First-principles data

- magnesium tin oxide (MgSn₃O₄) (C2/m): HSE06+D3 calculated band-gap energy 1.74 eV
- nickel vanadium sulfide (NiV₂S₄) (C2/m), (001) slab, t_film = 15.6 Å: AM05 calculated band-gap energy 0.00 eV
- Sr₂Li₂CuAgO₄ (C2): r2SCAN calculated band-gap energy 2.12 eV
- Ca-La-Ir-Cu compound CaLaIrCu (Amm2): HSE06 calculated band-gap energy 0.00 eV
- ordered Mg₀.₂Cd₀.₈S₀.₆Te₀.₄ (100) (I4̄m2), t_film = 6.5 Å: HSE12s calculated band-gap energy 2.04 eV
- Hg2SeTe (Pmn21): mBEEF calculated band-gap energy 0.00 eV
- yttrium nickel germanide (YNiGe₂) (Cmcm), (100) slab, t_film = 6.1 Å: HSE03 calculated band-gap energy 0.00 eV
- CoPd4Al5 (P4/mmm), (110) surface, 6.3 Å film: HSE06 calculated band-gap energy 0.00 eV
- tantalum molybdenum nitride (TaMoN) (P4/nmm): r2SCAN calculated band-gap energy 0.00 eV
- ordered Hf₀.₄Zr₀.₄Ti₀.₂N (110) (I4mm), t_film = 9.0 Å: vdW-DF-cx calculated band-gap energy 0.00 eV
- ordered Mg₀.₄Cd₀.₄Zn₀.₂S₀.₆Se₀.₄ (Cm): sX-LDA calculated band-gap energy 2.19 eV
- cadmium manganese oxide (Cd₂Mn₃O₈) (C2/m), (110) slab, t_film = 5.0 Å: HISS (remark: not the ground state) calculated band-gap energy 3.31 eV
- Y-Au-Al compound YAu₂Al₂ (I4/mmm), (100) slab, t_film = 8.2 Å: r2SCAN+D3(BJ) calculated band-gap energy 0.00 eV
- Nb-W-Mo compound Nb₂WMo₆ (C2/m), (100) slab, t_film = 18.2 Å: HSE06 calculated band-gap energy 0.00 eV
- ordered Ta₀.₇₅Nb₂.₂₅Cr (Pm3̄m): r2SCAN calculated band-gap energy 0.00 eV
- Sc2HfP2 (P4/mbm), (101) surface, 12.7 Å film: optB88-vdW calculated band-gap energy 0.00 eV
- Sc6MnGa5 (Immm), (001) surface, 20.8 Å film: HSE06 calculated band-gap energy 0.00 eV
- ZrAuCu, (100) film, about 8 Å thick, with Ti for the outermost Au: WC calculated band-gap energy 0.00 eV
- Tm-Zn-Sn compound TmZnSn₂ (P4/nmm): PBEsol+SOC calculated band-gap energy 0.00 eV
- SbAsO₃ (P2₁/c): r2SCAN+rVV10 calculated band-gap energy 3.85 eV
- barium magnesium arsenide (BaMg₂As₂) (I4/mmm), (100) slab, t_film = 8.6 Å: HSE06 calculated band-gap energy 0.97 eV
- Fe-Co-Pt-Ni compound Fe₅Co₂Pt₂Ni (P4mm): PBEsol calculated band-gap energy 0.00 eV
- Au-Ag-In compound Au₈Ag₃In₂ (Cmmm), (110) slab, t_film = 14.0 Å: HSE06 calculated band-gap energy 0.00 eV
- magnesium cadmium telluride (Mg₂CdTe₃) (Cc), (010) slab, t_film = 20.5 Å: HSE06 calculated band-gap energy 2.78 eV
- CuInTe2 (Pmn21), (100) surface, 11.0 Å film: r2SCAN calculated band-gap energy 0.77 eV; vs experiment: bulk CuInTe2 (chalcopyrite, I-42d): band gap 0.95 eV (298 K)
- Ti-Ta-Ru-Al compound TiTa₂Ru₅Al₂ (P4/mmm): HSE06 calculated band-gap energy 0.00 eV
- Ga3Al2BAs6 (Cm): PBEsol calculated band-gap energy 0.32 eV
- zinc vanadium oxide (Zn₂VO₄) (Fd3̄m): PBEsol calculated band-gap energy 0.00 eV
- bismuth manganese oxide (BiMnO₃) (Pnma), (001) slab, t_film = 10.8 Å: HSE06 calculated band-gap energy 1.61 eV; vs experiment: bulk BiMnO3 (monoclinic distorted perovskite, C2/c): band gap 0.9 eV (powder, soft X-ray emission and absorption)
- LiYF4 (I41/a), (001) surface, 8.0 Å film: GW (G₀W₀@r2SCAN) (remark: doubtful) calculated band-gap energy 11.25 eV; vs experiment: bulk LiYF4 (scheelite, I41/a): band gap 10.3 eV (single crystal)
- ordered Hg₀.₅Zn₀.₅Se₀.₂₅Te₀.₇₅ (112̄0) (P3m1), t_film = 6.6 Å: HSEsol calculated band-gap energy 2.09 eV
- Y-Sc-Ir-Ni compound YScIrNi (F4̄3m), (110) slab, t_film = 11.6 Å: HISS calculated band-gap energy 0.00 eV